Calculated properties

RbPtP (P213)
functional: r2SCAN
volume per atom: 24 Å³/atom

tetragonal KNaCl₂ (#123)
functional: r2SCAN+rVV10
volume per atom: 27 Å³/atom

tetragonal EuSnCl₄ (#123)
functional: r2SCAN+rVV10
volume per atom: 27 Å³/atom

cubic Ba₃PbCl₈ (#221)
functional: r2SCAN+rVV10
volume per atom: 31 Å³/atom

AgIO4 (I41/a)
functional: r2SCAN+D4
volume per atom: 14 Å³/atom
expt.: volume = 14.51 Å³/atom (diffraction)

orthorhombic Sb₂O₃ (#45)
functional: r2SCAN
volume per atom: 17 Å³/atom
expt.: Sb2O3 (Fd-3m): volume = 17.10 Å³/atom (diffraction)

CuAu-type LiBi
functional: r2SCAN+rVV10
volume per atom: 24 Å³/atom

MgThN2 (P3m1)
functional: r2SCAN
volume per atom: 16 Å³/atom

tetragonal Zr₄RhCu (#97)
functional: r2SCAN
volume per atom: 19 Å³/atom

orthorhombic ScSnO(BO₃) (#62)
functional: r2SCAN+rVV10
volume per atom: 13 Å³/atom

Zr3HgAl (Cmmm)
functional: PBEsol
volume per atom: 20 Å³/atom

hexagonal Li₂PtSi₃ (#194)
functional: r2SCAN
volume per atom: 14 Å³/atom